Simulation summary

With PBE+D3(BJ), we obtain for hexagonal gallium monosulfide a shear modulus (VRH average) of 21.49 GPa, a Hill-averaged Young's modulus of 53.38 GPa, a C11 of 111.2 GPa, a C12 of 28.36 GPa and a C13 of 9.73 GPa. Measurements on it find a C11 of 122 GPa (Brillouin scattering by Polian et al.), a C12 of 33.4 GPa (Brillouin scattering by Polian et al.) and a C13 of 14.3 GPa (single crystal).
Calculations on ordered Mg₀.₅Zn₀.₅GeO₃ [R3, rhombohedral] with rigid-ion Morse (force field) yield a shear modulus (VRH average) of 89.69 GPa, a Hill-averaged Young's modulus of 232.4 GPa, a C11 of 383.4 GPa, a C12 of 147.9 GPa, a C13 of 88.80 GPa and a C33 of 309.1 GPa.
Calculations on MgZnAl4O8 [F-43m] with DFT (PBEsol) yield a shear modulus (VRH average) of 100.6 GPa, a Hill-averaged Young's modulus of 257.9 GPa, a C11 of 280.3 GPa, a C12 of 155.7 GPa and a C44 of 138.7 GPa.
Calculations on 21R-carborundum [R3m, rhombohedral] with Tersoff (force field) yield a shear modulus (VRH average) of 182.1 GPa, a Hill-averaged Young's modulus of 429.9 GPa, a C11 of 485.2 GPa, a C12 of 123.2 GPa, a C13 of 64.45 GPa and a C33 of 544.0 GPa. In experiments on SiC (phase not stated), the shear modulus is 170 GPa (polycrystal, 298 K) and the Young's modulus is 480 GPa (whisker).
Calculations on Pb₃SSe₂ [P3̄m1, trigonal] with DFT (PBEsol) yield a shear modulus (VRH average) of 31.10 GPa, a Hill-averaged Young's modulus of 78.70 GPa, a C11 of 95.46 GPa, a C12 of 28.82 GPa and a C13 of 43.59 GPa.
Calculations on NaAlSSe [R3m, rhombohedral] with PET-MAD-S 1.6 (machine-learned potential) yield a shear modulus (VRH average) of 10.65 GPa, a Hill-averaged Young's modulus of 28.66 GPa, a C11 of 59.21 GPa, a C12 of 25.69 GPa, a C13 of 14.56 GPa and a C33 of 53.16 GPa.
Calculations on K4PI [R-3m] with DFT-LDA (remark: doubtful: differences from other cells or methods may come from unequal k-meshes, smearings or other settings) yield a shear modulus (VRH average) of 6.85 GPa, a Hill-averaged Young's modulus of 17.82 GPa, a C11 of 27.68 GPa, a C12 of 12.63 GPa, a C13 of 10.45 GPa and a C33 of 17.09 GPa.
Calculations on Ga₄Al₂N₅Sb [P3m1, trigonal] with SevenNet-0 (machine-learned potential) yield a shear modulus (VRH average) of 33.21 GPa, a Hill-averaged Young's modulus of 88.41 GPa, a C11 of 210.8 GPa, a C12 of 90.43 GPa, a C13 of 34.63 GPa and a C33 of 109.2 GPa.
Calculations on cubic aluminium nitride [F4̄3m, cubic] with r2SCAN meta-GGA yield a shear modulus (VRH average) of 131.2 GPa, a Hill-averaged Young's modulus of 326.2 GPa, a C11 of 307.5 GPa, a C12 of 163.1 GPa and a C44 of 195.7 GPa. In the lab, AlN (P63mc) shows a shear modulus of 130 GPa and a Young's modulus of 310 GPa (ceramic, 99.8% pure).
Calculations on Bi4SbO4Br [C2/m] with MACE-MPA-0 (machine-learned potential) yield a shear modulus (VRH average) of 27.55 GPa and a Hill-averaged Young's modulus of 72.71 GPa.
Calculations on Al₅InP₆ [P31m, trigonal] with PET-OMAD-S (machine-learned potential) yield a shear modulus (VRH average) of 38.48 GPa, a Hill-averaged Young's modulus of 99.32 GPa, a C11 of 133.8 GPa, a C12 of 58.23 GPa, a C13 of 42.77 GPa and a C33 of 156.4 GPa.
Calculations on NaCl-type cadmium(II) selenide with r2SCAN meta-GGA yield a shear modulus (VRH average) of 32.82 GPa, a Hill-averaged Young's modulus of 85.23 GPa, a C11 of 119.8 GPa, a C12 of 45.68 GPa, a C44 of 30.26 GPa and a Hill-averaged Poisson ratio of 0.298. When CdSe (P63mc) is measured, the shear modulus is 15.3 GPa, the Young's modulus is 42 GPa and the Poisson's ratio is 0.38 (polycrystal, 295 K, from pulse-echo speeds of sound).
Calculations on SnSiO4 [F-43m] with MACE-MPA-0 (machine-learned potential) yield a shear modulus (VRH average) of 25.42 GPa, a Hill-averaged Young's modulus of 70.35 GPa, a C11 of 117.0 GPa, a C12 of 92.67 GPa, a C44 of 41.38 GPa and a Hill-averaged Poisson ratio of 0.384.
With DFT-LDA, we obtain for In₂GaP₃ [Imm2, orthorhombic] a shear modulus (VRH average) of 39.50 GPa, a Hill-averaged Young's modulus of 101.1 GPa, a Hill-averaged Poisson ratio of 0.279, a H_V (empirical estimate) of 5.964 GPa and a longitudinal sound speed in the polycrystalline material of 5.224 km s⁻¹.
Calculations on HfMoTiN₃ [P3m1, trigonal] with PET-OMat-S (machine-learned potential) yield a shear modulus (VRH average) of 85.27 GPa, a Hill-averaged Young's modulus of 229.7 GPa, a C11 of 323.9 GPa, a C12 of 172.8 GPa, a C13 of 233.6 GPa and a C33 of 356.9 GPa.
With Stillinger-Weber (force field), we obtain for ordered HgS₀.₈Se₀.₂ [Cm, monoclinic] a shear modulus (VRH average) of 22.99 GPa, a Hill-averaged Young's modulus of 61.66 GPa, a Hill-averaged Poisson ratio of 0.341, a longitudinal sound speed in the polycrystalline material of 3.492 km s⁻¹, a transverse elastic wave velocity in the polycrystal of 1.714 km s⁻¹ and a Debye temperature derived from elastic moduli of 194.2 K.
With MACE-MPA-0+D3(BJ) (machine-learned potential), we obtain for Ruddlesden–Popper Ba₃Sn₂O₇ a shear modulus (VRH average) of 63.82 GPa, a Hill-averaged Young's modulus of 162.2 GPa, a Hill-averaged Poisson ratio of 0.271, a longitudinal sound speed in the polycrystalline material of 5.502 km s⁻¹, a transverse elastic wave velocity in the polycrystal of 3.085 km s⁻¹ and a Debye temperature derived from elastic moduli of 408.1 K.
With SevenNet-0 (machine-learned potential), we obtain for ZrMo₂Cr [P2/m, monoclinic] (remark: doubtful: it relaxed to a cell whose proportions differ from the given one's by over 8%) a shear modulus (VRH average) of 18.34 GPa, a Hill-averaged Young's modulus of 53.13 GPa, a Hill-averaged Poisson ratio of 0.448, a longitudinal sound speed in the polycrystalline material of 4.837 km s⁻¹, a transverse elastic wave velocity in the polycrystal of 1.482 km s⁻¹ and a Debye temperature derived from elastic moduli of 196.8 K.
Calculations on Hf4TiC5 [R-3m] with SevenNet-l3i5 (machine-learned potential) yield a shear modulus (VRH average) of 174.6 GPa, a Hill-averaged Young's modulus of 422.4 GPa, a C11 of 475.3 GPa, a C12 of 126.3 GPa, a C13 of 135.3 GPa and a C33 of 437.5 GPa.
With PET-MAD-S 1.6+D3(BJ) (machine-learned potential), we obtain for ordered In₀.₂₅Ga₀.₅Al₀.₂₅Se [P3m1, trigonal] a shear modulus (VRH average) of 19.68 GPa, a Hill-averaged Young's modulus of 49.49 GPa, a C11 of 91.19 GPa, a C12 of 26.52 GPa, a C13 of 11.49 GPa and a C33 of 46.36 GPa.
Calculations on Mg₄ZrSiO₈ [C2/m, monoclinic] with MACE-MPA-0 (machine-learned potential) yield a shear modulus (VRH average) of 74.13 GPa, a Hill-averaged Young's modulus of 189.6 GPa, a Hill-averaged Poisson ratio of 0.279, a longitudinal sound speed in the polycrystalline material of 8.116 km s⁻¹, a transverse elastic wave velocity in the polycrystal of 4.496 km s⁻¹ and a Debye temperature derived from elastic moduli of 667.6 K.
With GFN1-xTB (tight binding), we obtain for Ge₅C₃ [P4̄3m, cubic] a shear modulus (VRH average) of 68.82 GPa, a Hill-averaged Young's modulus of 173.5 GPa, a C11 of 193.8 GPa, a C12 of 84.06 GPa and a C44 of 80.10 GPa.
With MS2, we obtain for caesium tin chloride (CsSnCl₃) [Pm3̄m, cubic] (at the lattice parameters of CsGeCl₃) a shear modulus (VRH average) of 15.41 GPa, a Hill-averaged Young's modulus of 41.89 GPa, a C11 of 112.0 GPa, a C12 of 18.65 GPa, a C44 of 5.67 GPa and a Hill-averaged Poisson ratio of 0.360.
With PET-OMat-S (machine-learned potential), we obtain for Na2PbNP [P4/mmm] a shear modulus (VRH average) of 21.78 GPa, a Hill-averaged Young's modulus of 55.15 GPa, a C11 of 81.66 GPa, a C12 of 3.61 GPa, a C13 of 22.98 GPa and a C33 of 98.34 GPa.
With DFT-LDA, we obtain for NaCl-type lanthanum mononitride a shear modulus (VRH average) of 75.80 GPa, a Hill-averaged Young's modulus of 191.9 GPa, a C11 of 240.5 GPa, a C12 of 84.79 GPa, a C44 of 74.46 GPa and a Hill-averaged Poisson ratio of 0.266.
With DFT (PBEsol), we obtain for BaGaGeH [P3m1, trigonal] (at the lattice parameters of SrGaGeH) a shear modulus (VRH average) of 48.82 GPa, a Hill-averaged Young's modulus of 119.7 GPa, a C11 of 172.1 GPa, a C12 of 46.13 GPa, a C13 of 46.86 GPa and a C33 of 77.72 GPa.
Calculations on 2H-tungsten(IV) selenide with rev-vdW-DF2 yield a shear modulus (VRH average) of 37.73 GPa, a Hill-averaged Young's modulus of 90.67 GPa, a C11 of 191.4 GPa, a C12 of 38.27 GPa and a C13 of 11.51 GPa. As measured, WSe2 (P63/mmc) has a Young's modulus of 258.6 GPa (monolayer).
With DFT (PBEsol), we obtain for GaP [P63mc] (on the lattice of GaAs) a shear modulus (VRH average) of 45.49 GPa, a Hill-averaged Young's modulus of 103.0 GPa, a C11 of 112.3 GPa, a C12 of 19.00 GPa and a C13 of 7.98 GPa. As measured, unstrained GaP (F-43m) has a shear modulus of 55.3 GPa (isotropic average of measured elastic constants) and a Young's modulus of 142 GPa.
Calculations on V₃NbC₄ [P4/mmm, tetragonal] with MACE-MPA-0 (machine-learned potential) yield a shear modulus (VRH average) of 186.2 GPa, a Hill-averaged Young's modulus of 465.7 GPa, a C11 of 550.4 GPa, a C12 of 259.7 GPa, a C13 of 132.5 GPa and a C33 of 653.6 GPa.
Calculations on cubic PbTiO3 [Pm-3m] with MACE-MPA-0 (machine-learned potential) yield a shear modulus (VRH average) of 89.13 GPa, a Hill-averaged Young's modulus of 228.8 GPa, a C11 of 285.6 GPa, a C12 of 121.3 GPa, a C44 of 94.11 GPa and a Hill-averaged Poisson ratio of 0.283. In experiments on it, the C11 is 234 GPa (cubic paraelectric, 783 K) and the C44 is 62 GPa (cubic paraelectric, 783 K). In experiments on PbTiO3 (P4mm), the Young's modulus is 81 GPa (298 K). In experiments on PbTiO3 (tetragonal perovskite, P4mm), the Poisson's ratio is 0.2.
Calculations on BiSe3 [P4/mmm] with PET-OMAD-S (machine-learned potential) yield a shear modulus (VRH average) of 18.14 GPa, a Hill-averaged Young's modulus of 50.07 GPa, a C11 of 128.0 GPa, a C12 of 35.87 GPa, a C13 of 36.99 GPa and a C33 of 151.9 GPa.
Calculations on ZrGeO4 [P4/nbm] with MACE-MPA-0 (machine-learned potential) yield a shear modulus (VRH average) of 70.91 GPa, a Hill-averaged Young's modulus of 192.0 GPa, a Hill-averaged Poisson ratio of 0.354, a longitudinal sound speed in the polycrystalline material of 7.309 km s⁻¹, a transverse elastic wave velocity in the polycrystal of 3.475 km s⁻¹ and a Debye temperature derived from elastic moduli of 527.5 K.